{"compound": "CsScMo2O8", "space_group": "P-3m1, no. 164", "method": "DFT (PBE)", "volume [Å³/atom]": 21.0}
{"compound": "ordered RhSi0.5Ge0.5", "space_group": "Pmc21, no. 26", "method": "PET-OMAD-S (machine-learned potential)", "volume [Å³/atom]": 14.1}
{"compound": "normal spinel Li2ZnCl4", "method": "SevenNet-l3i5 (machine-learned potential)", "volume [Å³/atom]": 20.4, "experiment": "volume 19.77 Å³/atom (diffraction)"}
{"compound": "GeSi2N4", "space_group": "I-42d, no. 122", "method": "GFN1-xTB (tight binding)", "volume [Å³/atom]": 10.9}